Simulation summary

rhombohedral divanadium trioxide, at a pressure of 15 GPa by DFT (PBEsol) -> theoretical band gap 0.00 eV [observed: V2O3 (monoclinic, antiferromagnetic insulator, C2/c) at ambient pressure: band gap 0.75 eV (single crystal, optical conductivity)]